Crystal  Space group  System  Theory  Remark  Result  measured
SnPb5Te6  C2/m  -  SCAN  doubtful  effective mass of electrons 0.13 mₑ  -
Cu3IrMg2  R-3m  -  LAK  -  heat of formation -0.21 eV per atom  -
Al3Hf6C2N  C2/m  -  DFT-PBEsol  -  D(E) averaged from about 0.4 eV below to about 0.4 eV above EF 0.320 states/eV per atom; Hill shear modulus 86.25 GPa; E_VRH 215.7 GPa; maximum phonon frequency at Γ (simulation cell) 645.6 cm-1; excess enthalpy over a mechanical mixture of R-3m Hf2AlN and R-3m Hf2AlC -15.73 meV/atom; isotropic Poisson ratio (VRH) 0.251  -
CsAsTe2  R3m  -  DD-r2SCANH  -  calculated bandgap 1.18 eV  -
LuSbO4  I4_1/a  -  DFT (r2SCAN)  -  lowest zone-center optical phonon frequency (negative if imaginary) 67.17 cm-1  -
ZrHf3S8  P-3m1  -  r2SCAN+D3(BJ)  -  lowest zone-center optical phonon frequency (negative if imaginary) 59.43 cm-1  -
arsenopyrite-type FeSbS  -  -  DFT (r2SCAN)  -  incompressibility 130 GPa  -
H-phase AlTi2N  -  -  DFT (r2SCAN)  -  phonon-limited basal-plane resistivity at 300 K 16.21 μΩ·cm; phonon-limited resistivity along the c axis at 300 K 24.34 μΩ·cm; λ 0.281; electron mean free path λ (300 K) 8.131 nm  resistivity 35.002 μΩ cm (MAX phase, polycrystal, conductivity of a pellet), resistivity 39 μΩ cm (295 K)
HfZrCoNi  Amm2  +1% biaxial strain in the (001) plane  PET-OMat-S (machine-learned potential)  -  cell volume per atom 16.3 A^3/atom  -
Ir3Co2Ti3  P-62m  -3.6% uniaxial strain along [0001]  hybrid DFT (HSE06)  without LO-TO splitting  highest phonon wavenumber at q = 0 (without LO–TO splitting) 288 cm-1  -
K3O4Cl  I4/mmm  -  DFT-PBEsol  -  calculated bandgap 0.00 eV  -
Si2Se3S  P21  -  DFT (LDA)  -  heat of formation -0.47 eV per atom  -